Computed values

At the LDA level, Ba2NbTiO6 (P4/mmm) shows a cell volume per atom of 12.8 Å³/atom. At the PET-OMat-S (machine-learned potential) level, Ce2Cl3Br3 (#6) (ε_[010] = -2.4%, uniaxial) shows a cell volume per atom of 29.4 Å³/atom. According to PBEsol, Cu2O (dicopper oxide) (#224) has a cell volume per atom of 12.5 Å³/atom. In experiments on it, the volume is 12.96 Å³/atom (diffraction). At the SevenNet-l3i5 (machine-learned potential) level, Cu2TaNbO6 (R3) (at 6 GPa) shows a cell volume per atom of 11.1 Å³/atom. At the r2SCAN+D3(BJ) level, ZrI4 (P-43m) (remark: doubtful) shows a cell volume per atom of 47.7 Å³/atom. At the r2SCAN+SOC level, Hf2Ag (#139) shows a cell volume per atom of 20.4 Å³/atom. According to PET-OMAD-S (machine-learned potential), Zr2NTe (#25) ((100)-plane biaxial strain: +1.5%) has a cell volume per atom of 18.3 Å³/atom. At the PET-OMAD-S (machine-learned potential) level, KCuH2O2 (#5) (pressure: 10 GPa) shows a cell volume per atom of 10.1 Å³/atom.